Within HSE06, SnGe3O8 (P2/m) is found to have a calculated energy gap of 3.30 eV.
MoLa6O12 (R-3) (P = 8 GPa) was studied in r2SCAN, where its a equals 10.11 angstrom, its cell parameter along the c axis equals 9.754 angstrom, its D_calc equals 6.466 g/cm^3, its mean distance to the closest neighbouring atom equals 2.161 angstrom, its minimum distance from Mo to its nearest neighbors equals 1.931 angstrom and its longest center-to-vertex distance in the Mo coordination polyhedron equals 1.931 angstrom.
Within LDA, rhombohedral As2Te3 (uniaxially strained by -1.5% along [0001]) (remark: without LO-TO splitting) is found to have a highest optical phonon frequency at Γ of 198 cm-1. When unstrained As2Te3 (R-3m) is measured, the highest zone-centre phonon is 198.3 cm⁻¹ (powder, 295 K, Raman scattering).
Within LDA, Sn4S2TeSe (Pm) is found to have a directional harmonic mean hole mass ⟨1/mh*⟩⁻¹ of 0.195 m_0, a Voigt–Reuss–Hill shear modulus of 22.75 GPa, a polycrystalline Young's modulus (Hill) of 56.58 GPa, an ω_max(Γ) of the simulation cell of 249.8 cm-1 and a VRH Poisson's ratio of 0.244.
LuO3 (Cmcm) ((001) biaxial strain, ε = -1%) was studied in r2SCAN (remark: without LO-TO splitting), where its highest optical phonon frequency at Γ equals 1193 cm-1.
Within r2SCAN, Sr2Ba2P2O (I4/mmm) is found to have an atomic volume of 28.5 Å³/atom.
Within r2SCAN, Au2LaSrP2 (P-3m1) (remark: without LO-TO splitting) is found to have a highest optical phonon frequency at Γ of 243 cm-1.
Within PET-OMAD-S (machine-learned potential), HgSnCs2Br6 (R-3) is found to have a formation energy of -1.25 eV atom⁻¹.
Within r2SCAN, SnZr2Mg (P4/mmm) is found to have an elastic tensor component C13 of 70.72 GPa, an elastic tensor component C33 of 132.6 GPa, an elastic tensor component C44 of 79.68 GPa, a VRH Poisson's ratio of 0.270, a polycrystalline longitudinal sound velocity of 5.024 km s⁻¹ and an isotropic aggregate VS of 2.820 km s⁻¹.
Within LDA, InAuNiPd (P-1) (remark: doubtful: the average over energy may be far from the value at the Fermi level itself, and can even change the other way) is found to have a DOS near EF (about ±0.4 eV) of 0.439 states/eV per atom.
Within PBEsol, PdAu3 (P63/mmc) (using the Au3Cu cell parameters) is found to have a calculated energy gap of 0.00 eV.
monoclinic ZrO2 (P21/c) (at 5 GPa) was studied in r2SCAN, where its atomic volume equals 11.4 Å³/atom. In experiments on ZrO2 (P21/c) at ambient pressure, the volume is 11.73 Å³/atom (298 K, diffraction).
Au5ZrP (P4/mmm) was studied in r2SCAN, where its atomic volume equals 18.7 Å³/atom.
Within rev-vdW-DF2, Tl2MgO2 (R-3m) is found to have an effective mass of electrons of 0.35 m_0.
Within rMS-RPBEl, Co2IrTi (P4/mmm) (using the TiIrPt2 cell parameters) is found to have a total magnetic moment per atom of 0.71 μB per atom.
PbSn2Si (P3m1) (P = 1.5 GPa) was studied in r2SCAN, where its (V − V0)/V0 equals -3.075 %.
SrBa (P63/mmc) was studied in r2SCAN+SOC, where its DOS near EF (about ±0.2 eV) equals 1.319 states/eV per atom.
In2ScYN4 (R-3m) was studied in PBEsol, where its atomic volume equals 12.6 Å³/atom.
CuNa2RbSe2 (I4mm) was studied in PBEsol, where its min. optical phonon freq. at Γ (imag. as negative) equals 23.82 cm-1, its mean electronic dielectric constant ε∞ equals 3.998, its strong-absorption onset (α = 10 μm⁻¹) equals 3.002 eV, its optical reflectivity at a wavelength of 589 nm equals 16.82 %, its refractive index at a wavelength of 589 nm equals 2.390 and its extinction coefficient at 589 nm equals 0.045.
InSrO6I (P312) (using the RaInO6I cell parameters) was studied in PBEsol, where its static dielectric constant equals 16.4.
trigonal BaSi2 (P-3m1) (uniaxially strained by -1.6% along [11-20]) was studied in r2SCAN, where its DOS near EF (about ±0.2 eV) equals 0.284 states/eV per atom, its average vF equals 5.730 10⁵ m/s, its intraband plasma frequency ωp (isotropic average) equals 3.374 eV, its orientationally averaged ρλ figure of merit equals 28.83 10⁻¹⁶ Ω m², its total energy per atom referenced to zero strain equals 1.850 meV atom⁻¹ and its σ_uniaxial (tensile > 0) equals -1.565 GPa.
Ga2InP3 (I-4m2) (P = 8 GPa) was studied in GAM, where its min. optical phonon freq. at Γ (imag. as negative) equals 72.24 cm-1.
Within SCAN+rVV10, AlB2N3 (Cm) (uniaxially strained by -2% along [100]) is found to have a total energy per atom referenced to zero strain of 3.067 meV atom⁻¹ and a σ_uniaxial (tensile > 0) of -5.389 GPa.
Within r2SCAN, Si4S7O (P1) (on the lattice of Ge4S7O) (remark: without LO-TO splitting) is found to have a highest optical phonon frequency at Γ of 992 cm-1.